DFT results

crystal & space group & case & theory & result & expt. \\
\hline
Cu2Al3 & P-3m1 & Sc substituting for Al (6-fold site), 1 in 27 & DFT-r2SCAN & density of states within about 0.4 eV of the Fermi level 0.276 states/eV per atom & - \\
EuSeO$_3$Cl & Pnma & neutral Se antisite on the Cl site, supercell size: 24 atoms & DFT-r2SCAN & density of states within about 0.4 eV of the Fermi level 0.366 states/eV per atom; spin polarisation near the Fermi level 97.10 %; net spin moment of the cell 23 μB; largest spin moment on one atom 6.111 μB & - \\
ScCu$_4$ZnAl$_2$ & P4/mmm & Si dopant on an Al site (8-fold site), sublattice concentration 1/8 & vdW-DF-cx & density of states within about 0.4 eV of the Fermi level 0.389 states/eV per atom & - \\
Ti$_2$Si$_3$ & Fmmm & Zr dopant on a Ti site (11-fold site), sublattice concentration 1/12 & vdW-DF3-opt1 & density of states within about 0.4 eV of the Fermi level 0.354 states/eV per atom & - \\
AuTlSb & Pna2$_1$ & neutral vacant Tl site (site 2 of 2), supercell size: 24 atoms & N12 & density of states within about 0.4 eV of the Fermi level 0.341 states/eV per atom & - \\
WNi$_4$ & C2/m & - & DFT-PBEsol & density of states within about 0.4 eV of the Fermi level 1.437 states/eV per atom; spin polarisation near the Fermi level -37.71 %; shear modulus (Hill average) 57.08 GPa; Young's modulus (Hill average) 158.2 GPa; largest spin moment on one atom 0.563 μB; Poisson's ratio (Hill average) 0.385 & WNi4 (alloy, Fm-3m): Young's modulus = 253 GPa (film, nanoindentation) \\
TiPdGe & P$\bar{6}$2m & - & r2SCAN+SOC & density of states within about 0.4 eV of the Fermi level 0.581 states/eV per atom & - \\
GdCu$_2$O$_4$ & I4$_1$/a & neutral interstitial H, supercell size: 28 atoms & DFT-HSE06 & density of states within about 0.4 eV of the Fermi level 0.047 states/eV per atom; spin polarisation near the Fermi level 99.92 %; net spin moment of the cell 33 μB; largest spin moment on one atom 6.955 μB & - \\